According to r2SCAN, cubic Ga3BN4 (P-43m) has an isotropic shear modulus μ (Hill approximation) of 146.8 GPa, a Young's modulus E in the Hill approximation of 363.3 GPa, a highest zone-center phonon frequency of the computed cell of 748.4 1/cm, an enthalpy of mixing ΔH_mix from the F-43m end members BN and GaN of 205.3 meV per atom, a ν (Hill average) of 0.237 and an estimated Vickers hardness (empirical correlation) of 22.17 GPa.

According to PET-OMat-S (machine-learned potential), rhombohedral NaRhTe2 (R-3m) has an isotropic shear modulus μ (Hill approximation) of 13.71 GPa, a Young's modulus E in the Hill approximation of 35.79 GPa, an elastic tensor component C11 of 83.59 GPa, an elastic tensor component C12 of 33.81 GPa, an elastic tensor component C13 of 22.66 GPa and an elastic tensor component C33 of 22.50 GPa.

According to MACE-MPA-0 (machine-learned potential), orthorhombic BaSrCdSb2 (Cmc21) has an isotropic shear modulus μ (Hill approximation) of 17.56 GPa, a Young's modulus E in the Hill approximation of 43.97 GPa, a ν (Hill average) of 0.252, an aggregate compressional wave velocity V_P of 3.132 km/s, a v_t (polycrystal) of 1.803 km/s and an elastic Debye temperature θ_D of 181.0 K.

According to PET-OMat-S (machine-learned potential), hexagonal Zr4InSiN2 (P-6m2) has an isotropic shear modulus μ (Hill approximation) of 69.15 GPa, a Young's modulus E in the Hill approximation of 177.4 GPa, an elastic tensor component C11 of 210.8 GPa, an elastic tensor component C12 of 95.82 GPa, an elastic tensor component C13 of 95.65 GPa and an elastic tensor component C33 of 230.9 GPa.

At the PET-OMat-S (machine-learned potential) level, hexagonal LaIrGe (P-6m2) shows an isotropic shear modulus μ (Hill approximation) of 7.60 GPa, a Young's modulus E in the Hill approximation of 22.18 GPa, an elastic tensor component C11 of 146.0 GPa, an elastic tensor component C12 of 142.9 GPa, an elastic tensor component C13 of 67.33 GPa and an elastic tensor component C33 of 84.28 GPa.

According to PET-MAD-S 1.6 (machine-learned potential), hexagonal CaAg2Ga3 (P6/mmm) has an isotropic shear modulus μ (Hill approximation) of 30.13 GPa, a Young's modulus E in the Hill approximation of 78.88 GPa, an elastic tensor component C11 of 105.5 GPa, an elastic tensor component C12 of 45.03 GPa, an elastic tensor component C13 of 44.47 GPa and an elastic tensor component C33 of 146.6 GPa.

According to PET-MAD-S 1.6 (machine-learned potential), In3Al3As2Sb4 (P3m1) has an isotropic shear modulus μ (Hill approximation) of 24.75 GPa, a Young's modulus E in the Hill approximation of 63.85 GPa, an elastic tensor component C11 of 86.44 GPa, an elastic tensor component C12 of 33.30 GPa, an elastic tensor component C13 of 29.43 GPa and an elastic tensor component C33 of 99.66 GPa.

According to PET-OMat-S (machine-learned potential), Mo2PtCo (Pmm2) has an isotropic shear modulus μ (Hill approximation) of 100.2 GPa, a Young's modulus E in the Hill approximation of 263.2 GPa, a ν (Hill average) of 0.314, an aggregate compressional wave velocity V_P of 5.328 km/s, a v_t (polycrystal) of 2.776 km/s and an elastic Debye temperature θ_D of 381.6 K.

According to PBEsol, rhombohedral Zn3InGaS6 (R3m) has an isotropic shear modulus μ (Hill approximation) of 26.45 GPa, a Young's modulus E in the Hill approximation of 70.49 GPa, an elastic tensor component C11 of 116.3 GPa, an elastic tensor component C12 of 54.47 GPa, an elastic tensor component C13 of 49.16 GPa and an elastic tensor component C33 of 96.69 GPa.

At the SevenNet-l3i5 (machine-learned potential) level, tetragonal Ba2CuZnO4 (P4/mmm) shows an isotropic shear modulus μ (Hill approximation) of 27.90 GPa, a Young's modulus E in the Hill approximation of 72.18 GPa, an elastic tensor component C11 of 117.2 GPa, an elastic tensor component C12 of 43.06 GPa, an elastic tensor component C13 of 27.73 GPa and an elastic tensor component C33 of 98.08 GPa.

According to MACE-MPA-0 (machine-learned potential), monoclinic Ca2Fe3CoSi2P2 (C2) has an isotropic shear modulus μ (Hill approximation) of 78.00 GPa, a Young's modulus E in the Hill approximation of 188.0 GPa, a highest zone-center phonon frequency of the computed cell of 370.2 1/cm, an enthalpy of mixing ΔH_mix from the I4mm end members CaCo2SiP and CaFe2SiP of -7.021 meV per atom, a ν (Hill average) of 0.205 and an aggregate compressional wave velocity V_P of 6.634 km/s.

At the r2SCAN level, rhombohedral NiGeF6 (R-3) shows an isotropic shear modulus μ (Hill approximation) of 41.21 GPa, a Young's modulus E in the Hill approximation of 93.21 GPa, a largest on-site spin moment of 1.781 μ_B, a ν (Hill average) of 0.131, an aggregate compressional wave velocity V_P of 4.670 km/s and a v_t (polycrystal) of 3.043 km/s.

According to Stillinger-Weber (force field), orthorhombic CdHgZn2Te4 (Amm2) has an isotropic shear modulus μ (Hill approximation) of 18.25 GPa, a Young's modulus E in the Hill approximation of 48.53 GPa, a ν (Hill average) of 0.329, an aggregate compressional wave velocity V_P of 3.349 km/s, a v_t (polycrystal) of 1.690 km/s and an elastic Debye temperature θ_D of 179.6 K.

At the PET-OMat-S (machine-learned potential) level, cubic KBaP (F-43m) shows an isotropic shear modulus μ (Hill approximation) of 9.11 GPa, a Young's modulus E in the Hill approximation of 24.08 GPa, an elastic tensor component C11 of 43.85 GPa, an elastic tensor component C12 of 11.95 GPa, an elastic tensor component C44 of 6.14 GPa and a ν (Hill average) of 0.322.

According to MACE-MPA-0 (machine-learned potential), trigonal AcHgO6I (P312) has an isotropic shear modulus μ (Hill approximation) of 32.64 GPa, a Young's modulus E in the Hill approximation of 88.14 GPa, an elastic tensor component C11 of 163.7 GPa, an elastic tensor component C12 of 104.2 GPa, an elastic tensor component C13 of 70.29 GPa and an elastic tensor component C33 of 107.4 GPa.

At the PET-OMAD-S (machine-learned potential) level, B2 ZnY (Pm-3m) shows an isotropic shear modulus μ (Hill approximation) of 30.30 GPa, a Young's modulus E in the Hill approximation of 77.68 GPa, an elastic tensor component C11 of 83.12 GPa, an elastic tensor component C12 of 47.38 GPa, an elastic tensor component C44 of 43.16 GPa and a ν (Hill average) of 0.282. When it is measured, the C11 is 99.7 GPa (single crystal, single-crystal measurement), the C12 is 46.5 GPa (single crystal, single-crystal measurement) and the C44 is 47.3 GPa (single crystal, single-crystal measurement).

At the PET-OMat-S (machine-learned potential) level, tetragonal CaAlSi (P4/nmm) shows an isotropic shear modulus μ (Hill approximation) of 25.86 GPa, a Young's modulus E in the Hill approximation of 65.59 GPa, an elastic tensor component C11 of 70.77 GPa, an elastic tensor component C12 of 30.80 GPa, an elastic tensor component C13 of 35.73 GPa and an elastic tensor component C33 of 79.67 GPa.

At the SevenNet-l3i5 (machine-learned potential) level, orthorhombic Sc2ZrN3 (Immm) shows an isotropic shear modulus μ (Hill approximation) of 131.6 GPa, a Young's modulus E in the Hill approximation of 326.0 GPa, a ν (Hill average) of 0.239, an aggregate compressional wave velocity V_P of 8.547 km/s, a v_t (polycrystal) of 5.008 km/s and an elastic Debye temperature θ_D of 726.7 K.

According to SevenNet-l3i5 (machine-learned potential), CuAl4 (R-3m) has an isotropic shear modulus μ (Hill approximation) of 27.71 GPa, a Young's modulus E in the Hill approximation of 75.50 GPa, an elastic tensor component C11 of 128.4 GPa, an elastic tensor component C12 of 73.66 GPa, an elastic tensor component C13 of 73.79 GPa and an elastic tensor component C33 of 122.2 GPa.

According to BLYP, cubic KTl2AlF6 (Fm-3m) (remark: doubtful: the cell is unstable against strain in DFT) has an isotropic shear modulus μ (Hill approximation) of 10.13 GPa, a Young's modulus E in the Hill approximation of 27.96 GPa, an elastic tensor component C11 of 72.80 GPa, an elastic tensor component C12 of 21.96 GPa, an elastic tensor component C44 of 4.85 GPa and a ν (Hill average) of 0.380.

At the PBEsol level, orthorhombic Ti3WO8 (Immm) (remark: doubtful) shows an isotropic shear modulus μ (Hill approximation) of 103.0 GPa, a Young's modulus E in the Hill approximation of 269.5 GPa, a ν (Hill average) of 0.308, an aggregate compressional wave velocity V_P of 7.897 km/s, a v_t (polycrystal) of 4.161 km/s and an elastic Debye temperature θ_D of 630.7 K.

At the PET-OMat-S (machine-learned potential) level, RbMgSbBr6 (P312) shows an isotropic shear modulus μ (Hill approximation) of 4.70 GPa, a Young's modulus E in the Hill approximation of 12.44 GPa, an elastic tensor component C11 of 24.77 GPa, an elastic tensor component C12 of 13.06 GPa, an elastic tensor component C13 of 7.75 GPa and an elastic tensor component C33 of 11.04 GPa.

According to PET-MAD-S 1.6 (machine-learned potential), tetragonal SrInAlSe4 (P4/nbm) has an isotropic shear modulus μ (Hill approximation) of 17.83 GPa, a Young's modulus E in the Hill approximation of 45.08 GPa, an elastic tensor component C11 of 49.61 GPa, an elastic tensor component C12 of 20.62 GPa, an elastic tensor component C13 of 16.25 GPa and an elastic tensor component C33 of 86.72 GPa.

According to PET-MAD-S 1.6 (machine-learned potential), Na2InI3 (Immm) has an isotropic shear modulus μ (Hill approximation) of 7.49 GPa, a Young's modulus E in the Hill approximation of 19.58 GPa, a ν (Hill average) of 0.306, an aggregate compressional wave velocity V_P of 2.541 km/s, a v_t (polycrystal) of 1.343 km/s and an elastic Debye temperature θ_D of 135.3 K.